Computed values

Calculations on Ba2O7Ta2 (Imma) with r2SCAN meta-GGA yield an ε_elec from r2SCAN of 4.54.
With an estimate of Ce³⁺'s light (PBEsol ΔSCF and a learned potential's force constants), we obtain for C2GdKO6 (C2/c) a Ce(III) luminescence Stokes shift (est.) of 0.27 eV and an estimated FWHM of each of the two Ce³⁺ emission bands at 300 K of 221 meV.
Calculations on C3HfTa2 (101) (Immm) with RPA, on RPBE's structures yield an E_ads^RPA(CO) of -0.83 eV.
Calculations on ferrous pyrophosphate (Fe2P2O7) (P21/c) with r²SCAN+U yield a highest magnetic moment on any atom of 3.44 μ_B, a Js of 0.00 T and a lowest energy among non-FM spin configurations, referenced to FM of -2 meV per magnetic atom.